Calculated properties

When TiHfMgSrO6 (space group Pmmm) is calculated with PBEsol, the V/N is 12.4 A^3/atom.
When KAuCl4 (space group I4/mcm) is calculated with PET-OMAD-S+D3(BJ) (machine-learned potential), the V/N is 26.5 A^3/atom. Measurements on KAuCl4 (P21/c) find a volume of 27.61 Å³/atom (diffraction).
We ran PBEsol on LiTaO3 (space group Cmcm) and found that its V/N is 13.9 A^3/atom. In experiments on LiTaO3 (R3c), the volume is 10.57 Å³/atom (293 K, diffraction).
When HfSrSi3O9 (space group P-6c2) is calculated with SevenNet-0 (machine-learned potential), the V/N is 14.0 A^3/atom.